With DFT-HSE06, we obtain for ScIn2GaO6 (space group R3, no. 146) a calculated band gap E_g of 3.98 eV.
Calculations on ordered Sn0.5Si0.5Sb (space group P4/mmm, no. 123) with DFT-PBEsol yield a calculated band gap E_g of 0.00 eV.
Measurements on GaP (wurtzite, P63mc) find a band gap of 2.13 eV (nanostructure, 4 K). With DFT-PBEsol, we obtain for wurtzite GaP (space group P63mc) (-1.5% biaxial strain in the (0001) plane) a calculated band gap E_g of 1.26 eV.
Calculations on LaCuAl3 (space group I4mm, no. 107) (using the LaAuAl3 cell parameters) with RPBE yield a calculated band gap E_g of 0.00 eV.
Calculations on Hf2PtZn (space group P4mm, no. 99) (using the Ti2PtZn cell parameters) with LAK yield a calculated band gap E_g of 0.00 eV.
With SCAN, we obtain for ordered Hf0.25Ti0.75N (space group R-3m, no. 166) (-1% [0001] uniaxial strain) a calculated band gap E_g of 0.00 eV.
Experiment gives unstrained Nb2Se3 (P21/m) a band gap of 0 eV (a metal, no gap). With GFN1-xTB (tight binding), we obtain for Nb2Se3 (space group P21/m, no. 11) (under biaxial strain of -0.5% in the (001) plane) a calculated band gap E_g of 0.00 eV.
With HSEsol, we obtain for InB2N3 (space group P3m1, no. 156) (uniaxial [0001] strain of -3.6%, laterally clamped) a calculated band gap E_g of 1.38 eV.
With GW (G₀W₀@PBE), we obtain for disilicon dinitride oxide (space group Cmc21, no. 36) (at a pressure of 15 GPa) a calculated band gap E_g of 7.71 eV.
Calculations on TiPtS4 (space group P2/m, no. 10) with GW (G₀W₀@PBE) yield a calculated band gap E_g of 1.01 eV.
As measured, SnO2 (phase not stated) has a band gap of 3.5 eV (approximate value, undoped n-type). With DFT-HSE06, we obtain for tin dioxide (space group P3221, no. 154) a calculated band gap E_g of 3.35 eV.
Calculations on zinc aluminate spinel (space group Fd-3m, no. 227) (under biaxial strain of -1.6% in the (001) plane) with HSE06@PBE yield a calculated band gap E_g of 5.81 eV.